Calculated properties

r2SCAN meta-GGA predicts that the (100) surface of CaLa2SnN (space group P4/mmm) has a surface energy per unit area of 0.75 J/m2.

r2SCAN meta-GGA predicts that Li4RuH5 (space group I4/m) has a shear modulus G of 38 GPa and a modulus of elasticity in tension of 92 GPa.

HSE06 hybrid DFT gives Sr2Sc2O5 (space group C2/m) a computed bandgap of 5.26 eV.

r2SCAN meta-GGA predicts that the (10-12) surface of LiBaP (space group P63/mmc) has a surface energy per unit area of 0.64 J/m2.

r2SCAN meta-GGA predicts that the (110) surface of TaFeAs (space group Pnma) has an electron work function of 4.68 eV.

r2SCAN meta-GGA gives BaSbO2I (space group Cmcm) a bulk modulus of 39 GPa.

r2SCAN meta-GGA gives φ-Mn3Al10 a shear modulus G of 70 GPa and a modulus of elasticity in tension of 171 GPa.

r2SCAN meta-GGA gives MgTeF6 (space group R-3) a shear modulus G of 23 GPa and a modulus of elasticity in tension of 48 GPa.

HSE06 hybrid DFT predicts that MgMn8Si10O30 (space group P1) has a computed bandgap of 0.51 eV.

r2SCAN meta-GGA gives Ga2SnTe (space group I-42d) a magnetic moment of 0.00 μ_B/atom.

r2SCAN meta-GGA predicts that the (0001) surface of ScMoSi (space group P-62m) has a surface energy per unit area of 2.04 J/m2.

r2SCAN meta-GGA gives RhGe (space group Pnma) a volume of 15.1 Å³ per atom. In experiments on RhGe (Pnma), the volume is 15.01 Å³/atom (diffraction).

r2SCAN meta-GGA gives Sr3IrN3 (space group P63/m) a mass density of 6.08 g/cm^3, an E_hull (compound itself excluded from the hull) of 40 meV atom⁻¹, a cohesive energy per atom of 4.50 eV atom⁻¹ and a total DOS at the Fermi energy of 0.47 per eV per atom.

r2SCAN meta-GGA gives Fe5Ge2 (space group R-3m) a computed bandgap of 0.00 eV.

r2SCAN meta-GGA predicts that V3C (space group Cmcm) has a magnetic moment of 0.00 μ_B/atom.

r2SCAN meta-GGA gives Ti2CS (space group P63/mmc) a volume of 12.5 Å³ per atom. In the lab, it shows a volume of 12.49 Å³/atom (diffraction).

r2SCAN meta-GGA gives Li2ZrN2 (space group P-3m1) a volume of 10.1 Å³ per atom.

HSE06 hybrid DFT gives MoMn2P12 (space group C2/c) a magnetic moment of 0.00 μ_B/atom.

r2SCAN meta-GGA gives the (211) surface of HfCu4Si2 (space group P42/mnm) a surface energy per unit area of 1.68 J/m2.

DFT (PBEsol) gives the (210) surface of half-Heusler YNiBi (spin polarization neglected) a surface energy per unit area of 1.36 J/m2.

G₀W₀@r2SCAN predicts that LiInO2 (space group I41/amd) has a computed difference between the direct and fundamental G0W0 band gaps without excitonic effects of 0.65 eV.

r2SCAN+rVV10 gives the (21-30) surface of Hf2Fe3Si (space group P63/mmc) an electron work function of 4.08 eV.

derived from G₀W₀@HSE06 predicts that Ba2PtH6 (space group Cmce) has a ΔEg (G₀W₀ − HSE06) of 0.62 eV.

r2SCAN meta-GGA gives the (210) surface of LaAu (space group Pnma) a surface energy per unit area of 0.82 J/m2.